Simulation summary

[PBE0] VCl3 (space group R-3, rhombohedral): lattice constant a = 6.145 Å, lattice constant c = 20.218 Å; vs experiment: a = 6.01, c = 17.34 Å (single crystal)
[optB88-vdW] KEuPSe4 (space group P2_1/m, monoclinic): lattice constant a = 6.864 Å, lattice constant b = 6.919 Å, lattice constant c = 8.941 Å, cell angle β = 107.77 degrees; vs experiment: a = 6.847, b = 6.952, c = 9.044 Å (crystal structure refinement, on the paper's own axes)
[PBE+D3] tremolite (Ca2Mg5Si8O22(OH)2): electronic permittivity = 2.77
[DFT (PBEsol)] antifluorite Li2S (space group Fm-3m, cubic): volume = 15.0 Å³ per atom; vs experiment: volume = 15.62 Å³/atom (diffraction)
[BLYP] wurtzite MgTe: lattice constant a = 4.658 Å, lattice constant c = 7.605 Å; vs experiment: a = 4.52, c = 7.33 Å (wurtzite)
[vdW-DF2] Sm2Ti2O5S2 (space group I4/mmm, tetragonal): volume = 16.4 Å³ per atom; vs experiment: volume = 15.22 Å³/atom (diffraction)
[r2SCANh] RbSn2Br5 (space group I4/mcm, tetragonal): calculated band gap = 3.17 eV; vs experiment: band gap = 3.08 eV (powder, diffuse reflectance)
[PBE+D3] famatinite-type Cu3SbSe4: calculated band gap = 0.00 eV; vs experiment: band gap = 0.3 eV (stannite type, 298 K)